DFT results

| compound | space group | case | measured | theory | remark | result |
|---|---|---|---|---|---|---|
| In2SbAs | P-4m2 | - | - | PET-OMAD-S (machine-learned potential) | - | θ_D^el 206.1 K |
| NiMoP2 | P63/mmc | (10-10) surface, 8.7 Å film | - | DFT (r2SCAN) | - | density of states within about 0.2 eV of the Fermi energy 0.491 states/eV per atom |
| PtNiCu2 | C2/m | - | - | DFT (r2SCAN) | doubtful: it includes the strain energy of another functional's geometry | E_form -0.1 eV per atom |
| W2MoGe6 | C222 | - | - | PET-MAD-S 1.6 (machine-learned potential) | - | E_form 0.1 eV per atom |
| Fe(001) surface | Fm-3m | 18.7 Å film | - | DFT (PBEsol) | doubtful | density of states within about 0.2 eV of the Fermi energy 1.844 states/eV per atom |
| ThCu2Si2 | P4/nmm | - | - | DFT (r2SCAN) | - | a 4.127 angstrom; unit cell dimension c 9.727 angstrom; density ρ 8.323 g/cm³; average nearest-neighbor distance ⟨d_NN⟩ 2.543 angstrom; minimum nearest-neighbour distance 2.381 angstrom |
| CsCl-type RbI | - | - | RbI (Fm-3m): formation enthalpy -1.7 eV/atom (298 K) | r2SCAN+D4 | doubtful: it includes the strain energy of another functional's geometry | E_form -1.9 eV per atom |
| fcc Co(001) surface | - | 14.1 Å film | Co (Fm-3m): mean surface energy 2.282 J/m² (high temperature, near melting point) | MACE-MPA-0 (machine-learned potential) | - | specific surface energy 2.6 J m⁻² |
| Ir4Pd(100) surface | C2/m | 7.9 Å film | - | DFT-LDA | - | WF 5.7 eV |
| In2Al2P3As | Amm2 | neutral Al vacancy (next to 2 As and 2 P), 32-atom cell | - | DFT-LDA | doubtful: the moment doesn't fit the electron count, so bands are partly filled on this k-mesh | total spin magnetic moment of the cell 0.761 μ_B; maximum local spin moment 0.141 μ_B |
| NbSe2 | P6_3/mmc | sheet, 4 layers | - | PBE+D3(BJ) | - | average nearest-neighbor distance ⟨d_NN⟩ 2.595 angstrom; distance between the outermost atomic planes 21.63 angstrom; mean layer spacing 6.083 angstrom |
| TaNbRu2 | P4/mmm | - | - | DFT (r2SCAN) | - | density of states within about 0.4 eV of the Fermi energy 0.767 states/eV per atom |
| Co5Ag2 | C2/m | - | - | DFT (PBE) | - | density of states within about 0.4 eV of the Fermi energy 0.959 states/eV per atom; DOS spin polarization near E_F -65.80 %; maximum local spin moment 1.804 μ_B |
| Pd2GeSi(100) surface | P2_1 | 9.9 Å film | - | PET-MAD-S 1.6 (machine-learned potential) | - | specific surface energy 0.8 J m⁻² |
| Ni2Pt4Ge3 | Amm2 | - | - | DFT (PBE) | - | density of states within about 0.4 eV of the Fermi energy 0.332 states/eV per atom |
| Na4Br3Cl | Pm-3m | - | - | DFT (PBEsol) | - | relative permittivity ε_r (electronic contribution, averaged over directions) 2.845; long-wavelength refractive index n_∞ averaged over polarisation directions 1.687; signed birefringence (n_ε − n_ω) 0.000 |
| tetragonal LaVO4(110) surface | - | 5.3 Å film | - | hybrid DFT (HSE06) | - | ionization potential 8.2 eV |
| TiTaC | - | (11-20) film, about 9 Å thick, with Nb for the outermost Ta | - | DFT (r2SCAN) | - | WF 3.2 eV |
| Bi3Sb3Se3Te2S4 | - | sheet | - | DFT-LDA | doubtful: it includes the strain energy of another functional's geometry | mixing energy relative to isostructural BiSbSeTe2 and BiSbSeS2 sheets 0.060 meV/atom |
| Sn3Ge5 | P-43m | - | - | DFT-LDA | - | polycrystalline longitudinal sound velocity 4.397 km s⁻¹; isotropic aggregate V_S 2.617 km s⁻¹; θ_D^el 291.7 K |
| TaMoCN | P3m1 | - | - | DFT (r2SCAN) | - | density of states within about 0.2 eV of the Fermi energy 0.256 states/eV per atom; mean magnitude of the group velocity on the Fermi surface 3.749 10⁵ m/s |
| LiPd2Sn | Fm-3m | copper substituting for palladium, 1 in 16 | - | BLYP | doubtful: it includes the strain energy of another functional's geometry | ΔE_sub 1.0 eV |
| Cd2ZnTe3(010) surface | Imm2 | 6.7 Å film | - | DFT (PBEsol) | - | CBM depth below vacuum 3.6 eV |
| YCl3 | C2/m | - | volume 31.05 Å³/atom (diffraction) | PBE+D3(BJ) | - | volume 30 Å3/atom |
| rock-salt BaSe(001) surface | - | 6.6 Å film | BaSe (cubic, Fm-3m): electron affinity 0.95 eV (298 K) | PBE+rVV10L | - | CBM depth below vacuum 2.2 eV |
| In2TeSe | P63mc | Sn substituting for In (next to 1 In and 3 Se), 1 in 16 | - | r2SCAN+D3(BJ) | doubtful: the moment doesn't fit the electron count, so bands are partly filled on this k-mesh | total spin magnetic moment of the cell 0.762 μ_B; maximum local spin moment 0.112 μ_B |
| ScIr3 | - | (111) film, about 9 Å thick, with Ti for the outermost Sc | - | DFT (PBE) | - | density of states within about 0.2 eV of the Fermi energy 1.159 states/eV per atom |
| LaPd2Zn | P6_3/mmc | neutral vacancy on the zinc sublattice, 32-atom cell | - | DFT (PBEsol) | - | density of states within about 0.4 eV of the Fermi energy 0.470 states/eV per atom |
| Ge5Si2C3 | R3m | (11-20) surface, 6.9 Å film | - | DFT (r2SCAN) | doubtful: it includes the strain energy of another functional's geometry | specific surface energy 0.8 J m⁻² |
| InGaNSb(11-20) surface | P3m1 | 7.8 Å film | - | DFT-LDA | - | ionization potential 4.6 eV |
| Sb4SeS2Te3 | P1 | - | - | r2SCAN+D3(BJ) | doubtful: it includes the strain energy of another functional's geometry | mixing energy relative to Sb4S3Te3 and Sb4Se3Te3 in the P1 structure -0.967 meV/atom |
| Sb4AsTe4Br | Cm | sheet, 1 layer | - | PBE+D3(BJ) | - | theoretical direct band gap 0.867 eV |